DFT results

At the r2SCAN level, VOsBe (Pnma) shows a heat of formation of -0.22 eV/atom. At the r2SCAN+rVV10 level, Cs4Cu2Cd5Se8 (P-42m) shows a theoretical density of 5.61 g/cm^3 and a cohesive energy of the solid of 2.99 eV/atom. According to r2SCAN, monoclinic B2O3 (C2, no. 5) has a heat of formation of -2.52 eV/atom. Experiment gives B2O3 (phase not stated) a formation enthalpy of -1273.5 kJ/mol (298.15 K). At the HSEsol level, monoclinic Sr2SiSe4 (P21/c, no. 14) shows a mean atomic volume of 27.3 Å^3/atom. According to r2SCAN, rhombohedral Ti-Ni compound TiNi3 (R-3m, no. 166) has a heat of formation of -0.46 eV/atom. In experiments on TiNi3 (P63/mmc), the formation enthalpy is -168.8 kJ/mol (298 K, direct synthesis calorimetry). At the r2SCAN+U level, trigonal CsVMoBr6 (cesium vanadium molybdenum bromide) (P3m1, no. 156) shows a magnetic moment of 0.00 μB per atom. At the r2SCAN+rVV10 level, orthorhombic Mg2PCl (Pna21, no. 33) shows a magnetic moment of 0.00 μB per atom. At the PBE level, trigonal Na2Al2Sb2O7 (P-3, no. 147) shows a magnetic moment of 0.00 μB per atom.